Formula & Space group & System & Method & Remark & E$_{vac}$ − E$_{CBM}$ [eV] & experiment \\
\hline
PbBrI & R3m & 2D form, 1 ML & HSE06@PBE & doubtful & 3.59 & - \\
α-mercury(II) iodide & - & 2D form, 2 layers thick & r2SCAN+D3(BJ) & - & 4.46 & - \\
(110)-oriented cubic cadmium telluride surface & - & thickness t = 14.0 Å & PBE+D3 & - & 4.14 & CdTe (F-43m): electron affinity = 4.28 eV \\
GaAlSb2 & R3m & (11-20) surface, 11.0 Å film & revPBE & - & 3.78 & - \\
(11$\bar{2}$0)-oriented Mg$_{4}$AlSb surface & R$\bar{3}$m & thickness t = 4.7 Å & DFT-PBEsol & - & 3.31 & - \\
(11$\bar{2}$0)-oriented In$_{3}$NPAs surface & P3m1 & thickness t = 4.0 Å & DFT-PBE & - & 3.45 & - \\
Si$_{3}$GeC$_{2}$O$_{4}$ & C2 & 2D form, 2 layers thick & DFT (LDA) & doubtful & 4.75 & - \\
CdHgS2 & R3m & (11-20) surface, 6.3 Å film & DFT-PBE & - & 4.47 & - \\